## trigonal Cu$_2$Al$_3$ in No. 164, +0.8% uniaxial strain along [1-100]
HSE06 hybrid DFT results
theoretical band gap: 0.00 eV

## Sc2MoO6 in I-42m
r2SCAN meta-GGA results
theoretical smallest direct gap: 3.650 eV

## orthorhombic BaAu$_2$P$_4$ in No. 70, at 6 GPa
DFT (PBEsol) results
volume: 20.0 Å³/atom
observed: BaAu2P4 (Fddd) at ambient pressure: volume = 22.54 Å³/atom (293 K, diffraction)

## tetragonal Fe$_6$Co$_2$MnNi in No. 99
DFT (PBEsol) results
energy of formation: 0.04 eV/atom

## monoclinic KNiSbBr$_2$Cl$_4$ in No. 5
r²SCAN+rVV10 results
net moment: 0.22 μB/atom

## GdF3 in P63/mmc
PBE0-1/3 results
net moment: 1.75 μB/atom
observed: GdF3 (Pnma): saturation moment per atom = 1.75 μB (powder, 2 K, VSM magnetometry)

## rhombohedral Pb$_2$Zn$_3$Te$_5$ in No. 160, at 3 GPa
BEEF-vdW results
volume: 33.8 Å³/atom

## rhombohedral Sc$_2$TlSe in No. 160
r2SCAN meta-GGA results
density: 6.796 g/cm³
mean distance to the nearest neighbour: 2.776 Å
lattice constant a: 3.679 Å
lattice constant c: 23.34 Å
mean distance from the Tl site to its 6 nearest neighbours: 3.107 Å

## Ti4NiGaN2 in P-6m2
r2SCAN meta-GGA results
lattice constant a: 2.973 Å
lattice constant c: 12.94 Å
density: 5.831 g/cm³
mean distance to the nearest neighbour: 2.230 Å

## Lu2CuO4 in I4/mmm
r²SCAN-L results
density of states within about 0.2 eV of the Fermi level: 0.098 states/eV per atom

## hexagonal NiCuIn$_2$ in No. 187
HSE06 hybrid DFT results
theoretical band gap: 0.00 eV

## tetragonal CaPdGa$_2$Ge in No. 107
optB88-vdW results
energy of formation: -0.58 eV/atom

## HfGe2 in Cmcm, -3% uniaxial strain along [100]
DFT (PBEsol) results
density of states within about 0.2 eV of the Fermi level: 0.277 states/eV per atom
energy relative to the unstrained cell: 8.024 meV/atom
uniaxial stress, positive in tension: -4.868 GPa

## tetragonal Sr$_2$CoOsO$_6$ in No. 87
HSE06 hybrid DFT results
net moment: 0.50 μB/atom

## orthorhombic Ag$_2$GeSTe$_2$ in No. 36
LAK results
energy of formation: -0.18 eV/atom

## trigonal ZrNbGaC in No. 156
r2SCAN meta-GGA results
energy of formation: -0.75 eV/atom

## orthorhombic CoPd$_3$ in No. 59, spins up-up-down-down
r2SCAN meta-GGA results
density of states within about 0.4 eV of the Fermi level: 1.026 states/eV per atom
largest spin moment on one atom: 2.413 μB
energy relative to the parallel start: 89.97 meV per Co atom
observed: CoPd3 (phase not stated): ordered moment = 1.92 μB (for Co, neutron diffraction)

## Hf₂ReS₃Se₃ in No. 8, -0.5% (001) biaxial strain
r²SCAN+D3(BJ) results
density of states within about 0.2 eV of the Fermi level: 0.172 states/eV per atom
energy relative to the unstrained cell: 0.372 meV/atom
mean in-plane stress, positive in tension: -0.537 GPa

## Mo2IrCo in P4/mmm
DFT (PBEsol) results
density of states within about 0.2 eV of the Fermi level: 0.588 states/eV per atom
mean Fermi velocity: 5.587 10⁵ m/s
shear modulus (Hill average): 157.6 GPa
Young's modulus (Hill average): 404.3 GPa
elastic constant C11: 423.1 GPa
elastic constant C12: 270.8 GPa

## trigonal NbGe$_7$C$_8$ in No. 156
DFT-LDA results
remark: doubtful: the average over energy may be far from the value at the Fermi level itself, and can even change the other way
density of states within about 0.4 eV of the Fermi level: 0.126 states/eV per atom

## TaNbNi2Si2 in Pmn21, at 12 GPa
r2SCAN meta-GGA results
volume: 12.7 Å³/atom

## rhombohedral MgCd$_6$Te$_7$ in No. 160
PET-MAD-S 1.6+D3(BJ) (machine-learned potential) results
energy of formation: -0.62 eV/atom

## Mg4AlGaO7 in P63/mmc
DFT (PBEsol) results
theoretical smallest direct gap: 3.061 eV

## trigonal Fe$_7$Ni$_2$ in No. 164, +3.6% biaxial strain in the (0001) plane, other dimensions held
BEEF-vdW results
density of states within about 0.2 eV of the Fermi level: 1.051 states/eV per atom
spin polarisation near the Fermi level: -71.83 %
largest spin moment on one atom: 2.728 μB

## L12 CrPt$_3$ in No. 221, -3% biaxial strain in the (110) plane
r2SCAN meta-GGA results
net moment: 0.73 μB/atom
observed: unstrained Cr0.25Pt0.75 (Pm-3m): saturation moment per atom = 0.63 μB (spontaneous magnetization)

## orthorhombic Zr$_2$TaNbGe$_2$ in No. 71, +2.4% biaxial strain in the (001) plane, other dimensions held
r2SCAN meta-GGA results
remark: doubtful: the average over energy may be far from the value at the Fermi level itself, and can even change the other way
density of states within about 0.2 eV of the Fermi level: 0.475 states/eV per atom

## triclinic C$_7$H$_8$N$_2$O$_2$ in No. 2
HSE06+D3(BJ) results
theoretical band gap: 3.50 eV

## monoclinic cesium monoantimonide in No. 14
r2SCAN meta-GGA results
density: 4.406 g/cm³
mean distance to the nearest neighbour: 3.356 Å
lattice constant a: 7.746 Å
lattice constant b: 7.418 Å
lattice constant c: 14.52 Å
β of the conventional cell: 113.1 °
observed: CsSb (P212121): density = 4.58 g/cm³ (X-ray)

## monoclinic Sn$_3$Zn$_2$CdS$_3$Se$_3$ in No. 8
r2SCAN meta-GGA results
theoretical band gap: 0.62 eV

## monoclinic CaSbO$_3$ in No. 12
SevenNet-l3i5 (machine-learned potential) results
volume: 13.9 Å³/atom

## cubic ScPtCuIn in No. 216
DFT-LDA results
volume: 16.1 Å³/atom

## NiAg2Mn2O6 in R3
r2SCAN meta-GGA results
largest spin moment on one atom: 2.850 μB